DFT results

Formula & Symmetry & Case & Method & Remark & Result & experiment \\
\hline
chalcopyrite copper gallium selenide & - & (110) surface plane, 5.9 Å film & PET-MAD-S 1.6+D3(BJ) (machine-learned potential) & - & γ_surf 0.58 J/m^2 & - \\
cobalt distannide & I4/mcm & (101) surface plane, 6.1 Å film & DFT-LDA & doubtful: it includes the strain energy of another functional's geometry & γ_surf 1.02 J/m^2 & - \\
MgMnGe & P4/nmm & - & DFT (PBE) & - & net magnetization 0.68 μB per atom & - \\
Al4Sb3As & P-43m & neutral As-on-Sb antisite, 32-atom cell, from the pure elements & TPSS & doubtful: it includes the strain energy of another functional's geometry & formation enthalpy -0.56 eV & - \\
rocksalt tin(II) telluride & - & (001) surface plane, 12.6 Å film & DFT (PBEsol) & - & mean nearest-neighbour distance 2.960 Å; film thickness (nucleus to nucleus) 9.481 Å; shortest interatomic distance 2.944 Å & - \\
SrTaNO2 & Pmc21 & - & r2SCAN meta-GGA & - & theoretical minimum direct band gap 1.561 eV & SrTaNO2 (tetragonal perovskite, I4/mcm): band gap 2.1 eV (powder, diffuse reflectance) \\
zinc germanium nitride & R3m & - & PET-OMat-S+D3(BJ) (machine-learned potential) & - & mean atomic volume 11.7 Å3/atom & ZnGeN2 (Pna21): volume 11.40 Å³/atom (diffraction) \\
LiAg & - & thin film exposing the (110) face, about 13 Å thick, with Zr for the outermost Li & DFT (PBEsol) & doubtful & density of states within about 0.2 eV of the Fermi energy 0.621 states/eV per atom & - \\
SnPbTe2 & P4/nmm & neutral Pb vacancy, 32-atom cell, from the pure elements & PET-OMat-S (machine-learned potential) & - & formation enthalpy 1.14 eV & - \\
Li₃Ag & P6₃/mmc & palladium atom occupying a silver lattice site (Pd_Ag), 16.7% Pd & DFT (PBEsol) & - & cell parameter a 5.643 Å; unit-cell edge length c 4.637 Å; ⟨d⟩ from the doped site to its 12 NNs 2.758 Å; ΔV/V (per-atom volumes) -2.162 % & - \\
Ti2NiSn & Ama2 & (100) surface, 9.1 Å film & PW91 & - & N(E_F) 1.077 states/eV per atom & - \\
Au5CuSn6 & P-3m1 & neutral Au vacancy (site 3 of 3), 36-atom cell & DFT (PBEsol) & doubtful & density of states within about 0.4 eV of the Fermi energy 0.346 states/eV per atom & - \\
HfSn₂S₄Se₂ & Cm & 2D form, 1 layer & optB88-vdW & - & theoretical E_g 0.71 eV & - \\
TaGeC₂ & P6₃mc & - & DFT (PBE) & doubtful: it includes the strain energy of another functional's geometry & formation enthalpy 0.38 eV/atom & - \\
MgZn3Si4O12 & C2 & - & MACE-MPA-0 (machine-learned potential) & doubtful: the cell and its end members may not have kept one structure & ΔH_mix relative to MgSiO₃ (C2/c) and ZnSiO₃ (C2/c) 3.347 meV/atom & - \\
ordered Hf₀.₅Ti₀.₅Sb₀.₅P₀.₅ & P6₃mc & (11-20) surface plane, 9.3 Å film & DFT (PBE) & - & mean nearest-neighbour distance 2.510 Å; film thickness (nucleus to nucleus) 8.018 Å; shortest interatomic distance 2.350 Å & - \\